[GGA-PBEsol] Sn4SSe2Te [P4/mmm]: volume = 27.0 Å^3/atom
[GGA-PBEsol] Zr3Pd2Pt2As4 [Fmm2]: volume = 20.1 Å^3/atom
[r2SCAN+rVV10] La2NiGa6 [Fm-3m]: volume = 19.4 Å^3/atom
[SevenNet-0 (machine-learned potential)] Sr2CaMgCl8 [Immm]: volume = 29.9 Å^3/atom
[r²SCAN] RuPt2Al4 [C2/m]: volume = 15.1 Å^3/atom
[PET-MAD-S 1.6 (machine-learned potential)] orthorhombic AgCNS [Pnnm]: volume = 20.2 Å^3/atom; vs measured: volume 20.16 Å³/atom (diffraction)
[r²SCAN] WSnS3Se [Imm2]: volume = 23.4 Å^3/atom
[MACE-MPA-0 (machine-learned potential)] BaTiV2O8 [C2/m]: volume = 16.3 Å^3/atom
[GGA-PBEsol] AgSbS3 [C2/m]: volume = 23.2 Å^3/atom
[PET-MAD-S 1.6 (machine-learned potential)] SnSb3 [R-3m]: volume = 30.9 Å^3/atom
[LDA] TlAlPo2 [I4/mcm]: volume = 31.1 Å^3/atom
[vdW-DF-cx] alpha-tin: volume = 35.3 Å^3/atom; vs measured: volume 34.19 Å³/atom (diffraction)
[r²SCAN] AuCuZn2 [Pmmn]: volume = 14.1 Å^3/atom; vs measured: AuCuZn2 (Fm-3m): volume 14.38 Å³/atom (diffraction)
[GGA-PBEsol] BaYSe2H [P4/mmm]: volume = 25.6 Å^3/atom
[GGA-PBEsol] Au3TaSe4 [P-43m]: volume = 27.1 Å^3/atom
[PET-OMat-S (machine-learned potential)] Ba2MgBi2 [Ibam]: volume = 40.6 Å^3/atom